| Compound | Space group | Method | Remark | Result | experiment |
|---|---|---|---|---|---|
| InGaS3 | P61 | r2SCAN | - | theoretical direct gap Eg^dir 2.63 eV | band gap 2.73 eV (imaging spectroscopic ellipsometry) |
| Ba3ZnTa2O9 | P-3m1 | HSE06 | - | theoretical direct gap Eg^dir 5.17 eV; theoretical energy gap including spin-orbit interaction 4.92 eV | - |
| Ba2MgGe2O7 | P-42_1m | HSE06 | - | theoretical direct gap Eg^dir 5.66 eV; ρ 4.71 g/cc; energy above the lowest-energy combination of other phases -19 meV atom⁻¹ | - |
| ordered Hg0.25Zn0.75Se | P-43m | HSE06 | - | theoretical direct gap Eg^dir 1.66 eV; theoretical energy gap including spin-orbit interaction 1.52 eV | - |
| ZrGeO4 | I4_1/a | HSE06 | - | theoretical direct gap Eg^dir 5.93 eV; theoretical energy gap including spin-orbit interaction 5.77 eV | - |
| ScV3O9 | C2/c | HSE06 | - | theoretical direct gap Eg^dir 4.14 eV | - |
| Y6Bi17FeO36 | P1 | HSE06 | - | theoretical direct gap Eg^dir 3.29 eV | - |
| La2Ce2O7 | Fd-3m | HSE06 | - | theoretical direct gap Eg^dir 4.14 eV; theoretical energy gap including spin-orbit interaction 4.09 eV; ρ 6.43 g/cc; energy above the lowest-energy combination of other phases 10 meV atom⁻¹ | - |
| ZrTeS | P2_1/m | HSE06 | - | theoretical direct gap Eg^dir 0.64 eV | - |
| CsAlO2 | Fd-3m | HSE06 | - | theoretical direct gap Eg^dir 6.15 eV; theoretical energy gap including spin-orbit interaction 6.14 eV | - |
| PbTi3O7 | P21/m | HSE06 | - | theoretical direct gap Eg^dir 3.63 eV; theoretical energy gap including spin-orbit interaction 3.30 eV | - |
| AgAlSnTe4 | I-4 | HSE06 | - | theoretical direct gap Eg^dir 1.61 eV; theoretical energy gap including spin-orbit interaction 0.95 eV | - |
| half-Heusler YNiBi | F-43m | HSE06 | - | theoretical direct gap Eg^dir 1.19 eV | - |
| Ba2TiSnO6 | Fm-3m | HSE06 | - | theoretical direct gap Eg^dir 4.63 eV; theoretical energy gap including spin-orbit interaction 4.57 eV; ρ 6.72 g/cc; energy above the lowest-energy combination of other phases -1 meV atom⁻¹ | - |
| LiCdBO3 | P-6 | HSE06 | - | theoretical direct gap Eg^dir 4.19 eV | - |
| UMoO6 | P2_1/c | HSE06 | - | theoretical direct gap Eg^dir 4.23 eV; theoretical energy gap including spin-orbit interaction 3.90 eV | - |
| K3MnV2O8 | C2/m | r²SCAN+U | - | theoretical direct gap Eg^dir 2.16 eV | - |
| Li2SrGeS4 | I-42m | HSE06+D3 | - | theoretical direct gap Eg^dir 3.19 eV; theoretical energy gap including spin-orbit interaction 3.19 eV; ρ 3.17 g/cc; energy above the lowest-energy combination of other phases -47 meV atom⁻¹ | band gap 3.75 eV (tetragonal), density 3.027 g/cm³ (tetragonal, calculated from X-ray cell) |
| Sm2PdO4 | Cmce | r2SCAN | 4f levels left out | theoretical direct gap Eg^dir 0.56 eV | - |
| Ba12Sm4Co5Al3O30 | P1 | HSE06 | 4f levels left out | theoretical direct gap Eg^dir 3.11 eV | - |
| alpha-TeO2 | P4_12_12 | HSEsol | - | theoretical direct gap Eg^dir 4.23 eV; ρ 6.12 g/cc; energy above the lowest-energy combination of other phases -59 meV atom⁻¹ | smallest direct gap 3.79 eV (alpha-TeO2 (paratellurite), powder, diffuse reflectance spectroscopy), density 5.9 g/cm³ (paratellurite, single crystal, 293 K) |
| BiGaTeO6 | P-31c | HSE06 | - | theoretical direct gap Eg^dir 3.94 eV | BiGaTeO6 (P312): band gap 3.49 eV (298 K, UV-vis diffuse reflectance) |
| Pb2Ti3O8 | C2/m | r²SCAN+U | - | theoretical direct gap Eg^dir 2.33 eV | - |
| RbZn4P3 | P4/mmm | HSE06 | - | theoretical direct gap Eg^dir 0.99 eV; theoretical energy gap including spin-orbit interaction 0.97 eV | - |